Calculated properties

Bi2WO6 (P321)
functional: HSE06
calculated least direct gap: 3.09 eV
calculated band gap with spin-orbit coupling: 2.58 eV

CaCu2Se2 (P-3m1)
functional: HSE06
calculated least direct gap: 1.88 eV

Ni(dca)2 (NiC₄N₆) (P4₂/mnm)
functional: HSE06
calculated least direct gap: 4.34 eV

CaFe2O4-type strontium yttrate
functional: HSE06
calculated least direct gap: 5.31 eV
calculated band gap with spin-orbit coupling: 5.31 eV
lab value: band gap = 6.1 eV (vacuum-ultraviolet reflectance)

Ga₄As₂O₉ (P4̄n2)
functional: r2SCAN
calculated least direct gap: 3.60 eV

V₂Mo₂O₁₁ (P1)
functional: r2SCAN+rVV10
calculated least direct gap: 1.55 eV

Rb₂Zn₂ThSe₃S₂ (Cmcm)
functional: HSE06
calculated least direct gap: 2.23 eV
calculated band gap with spin-orbit coupling: 2.17 eV

BaLaCuSe₃ (Pnma)
functional: r2SCAN
calculated least direct gap: 1.17 eV

trirutile magnesium antimonate
functional: HSE06
calculated least direct gap: 3.20 eV
calculated band gap with spin-orbit coupling: 3.21 eV
lab value: band gap = 4.05 eV (powder, UV-vis diffuse reflectance), optical gap = 4.05 eV (the middle of three measurements from 3.86 to 4.3 eV, at an unstated temperature)

mixed-valence perovskite CsAuI₃
functional: HSE06
calculated least direct gap: 0.80 eV
calculated band gap with spin-orbit coupling: 0.73 eV
lab value: band gap = 1.31 eV, optical gap = 1.31 eV (distorted perovskite, optical reflectivity)

YCu₃Al₄O₁₂ (Im3̄)
functional: B3LYP
calculated least direct gap: 3.20 eV
density: 5.26 g/cm³
energy above competing phases: 85 meV/atom

Li₃CaYSiN₄ (C2/m)
functional: HSE06
calculated least direct gap: 2.91 eV
calculated band gap with spin-orbit coupling: 2.70 eV

LiTi₂N₃ (Cmcm)
functional: HSE06
calculated least direct gap: 0.72 eV
density: 3.63 g/cm³

DyYF₆ (P321)
functional: HSE06
remark: 4f levels left out
calculated least direct gap: 10.13 eV

BiSbSe₂S (P6̄m2)
functional: HSE06
calculated least direct gap: 0.99 eV
calculated band gap with spin-orbit coupling: 0.59 eV

In₂Al₃As₅ (Pmn2₁)
functional: HSE06
calculated least direct gap: 1.29 eV

Na₁₂Nb₄O₁₅(O₂) (P1)
functional: HSE06
calculated least direct gap: 5.00 eV
calculated band gap with spin-orbit coupling: 4.99 eV
density: 3.78 g/cm³
energy above competing phases: 39 meV/atom

BaB2O4 (C2/c)
functional: HSE06
calculated least direct gap: 6.53 eV

Ba₂GdO₃F (P4/nmm)
functional: HSE06
calculated least direct gap: 4.58 eV
calculated band gap with spin-orbit coupling: 4.51 eV

CuAsS₂ (Pnma)
functional: HSE06
calculated least direct gap: 1.20 eV
calculated band gap with spin-orbit coupling: 1.17 eV

In₂SeS₂ (I4₁md)
functional: HSEsol
calculated least direct gap: 2.68 eV
calculated band gap with spin-orbit coupling: 2.62 eV
density: 4.08 g/cm³
energy above competing phases: 44 meV/atom

LuUO₄ (I4₁/amd)
functional: HSE06
calculated least direct gap: 2.70 eV
density: 10.75 g/cm³
energy above competing phases: 40 meV/atom

hexagonal neodymium trihydroxide
functional: HSE06
remark: 4f levels left out
calculated least direct gap: 5.46 eV

Ba3Ca4H12BrCl (I4mm)
functional: HSE06
calculated least direct gap: 2.06 eV
calculated band gap with spin-orbit coupling: 1.35 eV

BaSrSF₂ (Amm2)
functional: HSE06
calculated least direct gap: 4.15 eV

aluminium arsenide (AlAs)
functional: r2SCANh
calculated least direct gap: 3.15 eV
density: 3.71 g/cm³
energy above competing phases: -656 meV/atom
lab value: smallest direct gap = 2.95 eV (zincblende, 300 K), density = 3.76 g/cm³ (zincblende, calculated from lattice parameter)

BaSrSi₄ (Pnma)
functional: HSE06
calculated least direct gap: 1.30 eV

Mg2SnSe4 (Fd-3m)
functional: HSE06
calculated least direct gap: 0.44 eV

Cu₂SiSe₃ (Cc)
functional: HSE06
calculated least direct gap: 1.42 eV
calculated band gap with spin-orbit coupling: 1.38 eV

RuOs₂Te₆ (Pbca)
functional: HSE06
calculated least direct gap: 0.48 eV
calculated band gap with spin-orbit coupling: 0.34 eV

WP₈O₁₄ (R3̄m)
functional: HSE06
calculated least direct gap: 3.83 eV
calculated band gap with spin-orbit coupling: 3.69 eV

NaGeON (Pna21)
functional: HSE06
calculated least direct gap: 3.68 eV
density: 4.02 g/cm³